Simulation summary

formula & space group & system & method & result & lab value \\
\hline
cubic cesium chloride & Pm-3m & - & PBE+D3(BJ) & average volume per atom 35.9 Å³ per atom & volume 34.84 Å³/atom (diffraction) \\
monoclinic Cs4NF (010) & C2/m & thickness t = 6.8 Å & DFT (PBE) & mean nearest-neighbour distance 2.696 Å; distance between the top and bottom atomic planes of the slab 5.120 Å; shortest interatomic contact 1.187 Å & - \\